Formula & Space group & Case & Theory & Result & lab value \\
\hline
TaB2 & P63/mmc, hexagonal & - & MACE-MPA-0 (machine-learned potential) & elastic stiffness constant C44 241.5 GPa; ν_VRH 0.216; longitudinal sound speed in the polycrystalline material 7.532 km s⁻¹; aggregate shear-wave velocity VS 4.532 km s⁻¹; θD from the mean sound velocity 698.7 K & TaB2 (P6/mmm): Debye temperature = 545 K \\
YHF2 & P4/mmm, tetragonal & - & SevenNet-0 (machine-learned potential) & elastic stiffness constant C44 11.68 GPa & - \\
Ba3HfSnO7 & I4mm, tetragonal & - & MACE-MPA-0 (machine-learned potential) & elastic stiffness constant C44 53.16 GPa; ν_VRH 0.270; longitudinal sound speed in the polycrystalline material 5.363 km s⁻¹; aggregate shear-wave velocity VS 3.010 km s⁻¹; θD from the mean sound velocity 394.9 K & - \\
ZrN & P63/mmc, hexagonal & in the TaN lattice & PET-OMAD-S (machine-learned potential) & elastic stiffness constant C44 147.1 GPa; ν_VRH 0.319; longitudinal sound speed in the polycrystalline material 8.479 km s⁻¹; aggregate shear-wave velocity VS 4.370 km s⁻¹; θD from the mean sound velocity 662.4 K & unstrained ZrN (B1, Fm-3m): Debye temperature = 515 K (calorimetric, computed per mole of metal atoms, not per mole of all atoms, low-temperature specific heat); unstrained ZrN (Fm-3m): Poisson's ratio = 0.26 \\
stishovite (SiO2) & - & - & rigid-ion Morse (force field) & elastic stiffness constant C44 129.3 GPa & C44 = 252 GPa (stishovite (rutile structure), 298 K) \\
Sc2InGa2N5 & R3m, rhombohedral & - & PET-OMat-S (machine-learned potential) & elastic stiffness constant C44 73.05 GPa; ν_VRH 0.314; longitudinal sound speed in the polycrystalline material 6.913 km s⁻¹; aggregate shear-wave velocity VS 3.603 km s⁻¹; θD from the mean sound velocity 537.5 K & - \\
Zr3W3Sb2 & R32, rhombohedral & - & PET-MAD-S 1.6 (machine-learned potential) & elastic stiffness constant C44 78.74 GPa & - \\
trigonal Se & - & - & PET-OMat-S+D3(BJ) (machine-learned potential) & elastic stiffness constant C44 30.15 GPa & C44 = 18.3 GPa (at room temperature, on a single crystal) \\
La2ScAlO6 & R-3 & - & SevenNet-l3i5 (machine-learned potential) & elastic stiffness constant C44 64.10 GPa; ν_VRH 0.305; longitudinal sound speed in the polycrystalline material 6.662 km s⁻¹; aggregate shear-wave velocity VS 3.528 km s⁻¹; θD from the mean sound velocity 508.1 K & - \\
Cs2CuAlBr6 & P4/mmm & - & PET-OMAD-S (machine-learned potential) & elastic stiffness constant C44 14.53 GPa & - \\
SrSi2 & I4/mmm, tetragonal & - & r2SCAN & elastic stiffness constant C44 -10.73 GPa & - \\
CuInAl & F-43m, cubic & - & PBE & elastic stiffness constant C44 36.64 GPa; ν_VRH 0.301; longitudinal sound speed in the polycrystalline material 4.438 km s⁻¹; aggregate shear-wave velocity VS 2.367 km s⁻¹; θD from the mean sound velocity 295.7 K & - \\
Co3RuGeSi3 & R3, rhombohedral & - & MACE-MPA-0 (machine-learned potential) & elastic stiffness constant C44 113.4 GPa & - \\
AgCu & P4/mmm, tetragonal & - & PET-OMAD-S (machine-learned potential) & elastic stiffness constant C44 68.45 GPa; ν_VRH 0.355; longitudinal sound speed in the polycrystalline material 4.290 km s⁻¹; aggregate shear-wave velocity VS 2.032 km s⁻¹; θD from the mean sound velocity 282.2 K & - \\
CoAgAl2 & P4/mmm, tetragonal & - & PET-OMat-S (machine-learned potential) & elastic stiffness constant C44 58.33 GPa & - \\
LiPt2In3 & R3m & - & PET-OMat-S (machine-learned potential) & elastic stiffness constant C44 12.44 GPa; ν_VRH 0.407; longitudinal sound speed in the polycrystalline material 3.171 km s⁻¹; aggregate shear-wave velocity VS 1.256 km s⁻¹; θD from the mean sound velocity 151.6 K & - \\